Simulation summary

## AsSeI (P3m1)
rev-vdW-DF2 results
V/N: 28.6 Å^3/atom
experiment: AsSeI (P21/c): volume 30.09 Å³/atom (diffraction)

## BaZnGa3 (I-4m2)
TM results
electronic density of states near the Fermi level (within about 0.2 eV): 0.336 states/eV per atom

## LaMn2Si2 (I4/mmm)
HSE results
remark: doubtful; without LO-TO splitting
top zone-centre optical mode: 355 cm^-1

## Ru2SrGeAs (I4mm), under biaxial strain of +3% in the (001) plane
GGA-PBEsol results
lowest zone-center optical phonon frequency (negative if imaginary): 111.1 cm^-1